[PBEsol on HSE06 bands+SOC] SrGaSiH in P3m1, trigonal, +3.6% biaxial strain in the (0001) plane: μn (directional avg., T = 300 K) = 198.1 cm2/V·s, average electron mobility in the strained plane at 300 K = 270.6 cm2/V·s, μn (300 K, normal to strain plane) = 53.00 cm2/V·s, Tr(μh)/3 at T = 300 K = 277.6 cm2/V·s, ⟨μh⟩ in the strained plane (300 K) = 297.8 cm2/V·s, hole drift mobility perpendicular to the plane of strain (T = 300 K) = 237.2 cm2/V·s
[PBEsol on HSE06 bands+SOC] Sr2NH in R-3m, +2.4% uniaxial strain along [11-20]: μn (directional avg., T = 300 K) = 61.60 cm2/V·s, μe along the stress axis at 300 K = 73.15 cm2/V·s, average electron mobility perpendicular to the stress at 300 K = 55.83 cm2/V·s
[PBEsol on HSE06 bands+SOC] cubic aluminum arsenide, -1.6% biaxial strain in the (110) plane: μn (directional avg., T = 300 K) = 539.9 cm2/V·s, average electron mobility in the strained plane at 300 K = 370.4 cm2/V·s, μn (300 K, normal to strain plane) = 878.8 cm2/V·s, Tr(μh)/3 at T = 300 K = 335.9 cm2/V·s, ⟨μh⟩ in the strained plane (300 K) = 447.9 cm2/V·s, hole drift mobility perpendicular to the plane of strain (T = 300 K) = 112.0 cm2/V·s [experiment: unstrained AlAs (zincblende, F-43m): electron mobility 280 cm²/(V s) (300 K), hole mobility 0.02 m²/(V s), or 200 cm²/(V s) (298 K)]
[PBEsol on HSE06 bands+SOC] w-boron nitride in P63mc, hexagonal, at 7.5 GPa: μn (directional avg., T = 300 K) = 2985 cm2/V·s, μe in the basal plane at 300 K = 2667 cm2/V·s, mobility of electrons parallel to the c axis at T = 300 K = 3620 cm2/V·s, Tr(μh)/3 at T = 300 K = 550.8 cm2/V·s, hole mobility perpendicular to the c axis at 300 K = 612.5 cm2/V·s, out-of-plane (c-axis) hole mobility at 300 K = 427.4 cm2/V·s [experiment: BN (cubic, F-43m): hole mobility 500 cm²/(V s) (5e+18 carriers per cm³, Hall mobility, p-type); BN (cubic, F-43m) at ambient pressure: electron mobility 200 cm²/(V s) (300 K), hole mobility 500 cm²/(V s) (300 K); BN (zincblende, F-43m): electron mobility 200 cm²/(V s) (n-type, highest achieved, donor density 6e16 cm-3)]
[PBEsol on HSE06 bands+SOC] rhombohedral Al4C3 in R-3m: μn (directional avg., T = 300 K) = 250.3 cm2/V·s, μe in the basal plane at 300 K = 311.5 cm2/V·s, mobility of electrons parallel to the c axis at T = 300 K = 127.7 cm2/V·s, μe along the stress axis at 300 K = 127.7 cm2/V·s, average electron mobility perpendicular to the stress at 300 K = 311.5 cm2/V·s, Tr(μh)/3 at T = 300 K = 22.76 cm2/V·s
[PBEsol on HSE06 bands+SOC] GaScN2 in R3m, rhombohedral: μn (directional avg., T = 300 K) = 807.7 cm2/V·s, μe in the basal plane at 300 K = 890.9 cm2/V·s, mobility of electrons parallel to the c axis at T = 300 K = 641.2 cm2/V·s, Tr(μh)/3 at T = 300 K = 32.02 cm2/V·s, hole mobility perpendicular to the c axis at 300 K = 42.31 cm2/V·s, out-of-plane (c-axis) hole mobility at 300 K = 11.45 cm2/V·s
[PBEsol on HSE06 bands+SOC] TiSiC2 in R3m, rhombohedral (remark: doubtful): μn (directional avg., T = 300 K) = 60.04 cm2/V·s, μe in the basal plane at 300 K = 63.59 cm2/V·s, mobility of electrons parallel to the c axis at T = 300 K = 52.93 cm2/V·s, average electron mobility in the strained plane at 300 K = 63.59 cm2/V·s, μn (300 K, normal to strain plane) = 52.93 cm2/V·s
[PBEsol on HSE06 bands+SOC] Zn2STe in P-4m2, tetragonal, +3.6% biaxial strain in the (001) plane: μn (directional avg., T = 300 K) = 504.1 cm2/V·s, average electron mobility in the strained plane at 300 K = 481.9 cm2/V·s, μn (300 K, normal to strain plane) = 548.5 cm2/V·s, Tr(μh)/3 at T = 300 K = 104.8 cm2/V·s, ⟨μh⟩ in the strained plane (300 K) = 124.4 cm2/V·s, hole drift mobility perpendicular to the plane of strain (T = 300 K) = 65.60 cm2/V·s
[PBEsol on HSE06 bands+SOC] zinc blende gallium arsenide, -3% biaxial strain in the (001) plane: μn (directional avg., T = 300 K) = 7340 cm2/V·s, average electron mobility in the strained plane at 300 K = 7531 cm2/V·s, μn (300 K, normal to strain plane) = 6959 cm2/V·s, Tr(μh)/3 at T = 300 K = 1077 cm2/V·s, ⟨μh⟩ in the strained plane (300 K) = 1266 cm2/V·s, hole drift mobility perpendicular to the plane of strain (T = 300 K) = 699.5 cm2/V·s [experiment: unstrained GaAs (F-43m): hole mobility 400 cm²/(V s) (bulk); unstrained GaAs (zinc blende, F-43m): electron mobility 0.85 m²/(V s) (298 K)]
[PBEsol on HSE06 bands+SOC] magnesium oxide in Fm-3m, cubic, at 3 GPa: μn (directional avg., T = 300 K) = 308.7 cm2/V·s [experiment: MgO (Fm-3m) at ambient pressure: electron mobility 10 cm²/(V s)]
[PBEsol on HSE06 bands+SOC] CaAlSiH in P3m1, trigonal, -2% biaxial strain in the (0001) plane (remark: doubtful): μn (directional avg., T = 300 K) = 158.9 cm2/V·s, average electron mobility in the strained plane at 300 K = 212.7 cm2/V·s, μn (300 K, normal to strain plane) = 51.48 cm2/V·s
[PBEsol on HSE06 bands+SOC] zinc-blende BP in F-43m: μn (directional avg., T = 300 K) = 1406 cm2/V·s, Tr(μh)/3 at T = 300 K = 1009 cm2/V·s [experiment: electron mobility 40 cm²/(V s) (300 K), hole mobility 70 cm²/(V s) (sphalerite, low-temperature, 298 K)]
[PBEsol on HSE06 bands+SOC] wurtzite indium nitride in P63mc, hexagonal, +1.2% biaxial strain in the (0001) plane: μn (directional avg., T = 300 K) = 5108 cm2/V·s, average electron mobility in the strained plane at 300 K = 5515 cm2/V·s, μn (300 K, normal to strain plane) = 4296 cm2/V·s, Tr(μh)/3 at T = 300 K = 54.56 cm2/V·s, ⟨μh⟩ in the strained plane (300 K) = 46.05 cm2/V·s, hole drift mobility perpendicular to the plane of strain (T = 300 K) = 71.58 cm2/V·s [experiment: unstrained InN (P63mc): electron mobility 3100 cm²/(V s) (300 K); unstrained InN (wurtzite, P63mc): hole mobility 30 cm²/(V s) (300 K)]
[PBEsol on HSE06 bands+SOC] ScInN2 in R-3m, rhombohedral, +1.2% biaxial strain in the (10-10) plane: μn (directional avg., T = 300 K) = 105.5 cm2/V·s, average electron mobility in the strained plane at 300 K = 106.1 cm2/V·s, μn (300 K, normal to strain plane) = 104.2 cm2/V·s, Tr(μh)/3 at T = 300 K = 168.5 cm2/V·s, ⟨μh⟩ in the strained plane (300 K) = 94.75 cm2/V·s, hole drift mobility perpendicular to the plane of strain (T = 300 K) = 316.1 cm2/V·s
[PBEsol on HSE06 bands+SOC] Al2PAs in P-4m2, tetragonal, +1.5% biaxial strain in the (001) plane (remark: doubtful): μn (directional avg., T = 300 K) = 574.9 cm2/V·s, average electron mobility in the strained plane at 300 K = 483.5 cm2/V·s, μn (300 K, normal to strain plane) = 757.8 cm2/V·s, Tr(μh)/3 at T = 300 K = 200.2 cm2/V·s, hole drift mobility perpendicular to the plane of strain (T = 300 K) = 247.8 cm2/V·s
[PBEsol on HSE06 bands+SOC] wurtzite CdS in P63mc: μn (directional avg., T = 300 K) = 385.2 cm2/V·s, μe in the basal plane at 300 K = 394.4 cm2/V·s, mobility of electrons parallel to the c axis at T = 300 K = 366.6 cm2/V·s, Tr(μh)/3 at T = 300 K = 25.58 cm2/V·s, hole mobility perpendicular to the c axis at 300 K = 28.25 cm2/V·s, out-of-plane (c-axis) hole mobility at 300 K = 20.24 cm2/V·s [experiment: electron mobility 0.035 m²/(V s), electron mobility 265 cm²/(V s) (in the basal plane, 295 K, drift mobility, time of flight), electron mobility 250 cm²/(V s) (295 K), hole mobility 50 cm²/(V s) (hexagonal, 300 K, highest reported), hole mobility 15 cm²/(V s) (in the basal plane, 295 K, drift mobility, time of flight), hole mobility 0.005 m²/(V s) (300 K, pure)]